Calculated properties

r²SCAN gives Ga2SrAs2O7 in R32, #155 a volume of 16.2 Å³/atom.
r²SCAN gives Mg2BaO3 in P-3m1, #164 a volume of 12.7 Å³/atom.
r²SCAN gives TaMgN2 in P6_3/mmc, #194 a volume of 10.3 Å³/atom.
r²SCAN predicts that AlK3O3 in C2/m, #12 has a volume of 17.1 Å³/atom.
Experiment gives BaZr(BO3)2 (R3c) a volume of 13.07 Å³/atom (diffraction). r²SCAN gives BaZr(BO3)2 (barium zirconium borate) in R-3, #148 a volume of 13.2 Å³/atom.
r²SCAN predicts that Al3Sc9O2 in P-3m1, #164 has a volume of 18.3 Å³/atom.
r2SCAN+rVV10 predicts that SO2F2 (sulfuryl fluoride) in P4_12_12, #92 has a volume of 14.2 Å³/atom.
Measurements on Mn2LaSi2 (I4/mmm) find a volume of 17.96 Å³/atom (diffraction). r²SCAN gives Mn2LaSi2 in I4/mmm, #139 a volume of 18.5 Å³/atom.
r²SCAN predicts that In3Rh2Hf3 in P-62m, #189 has a volume of 19.6 Å³/atom.
r²SCAN predicts that Ti3GeO8 in C222, #21 has a volume of 11.2 Å³/atom.
r²SCAN gives Zn4MoZr5 in P4/mmm, #123 a volume of 18.5 Å³/atom.
r²SCAN predicts that Re3Ge7 in Cmcm has a volume of 16.1 Å³/atom.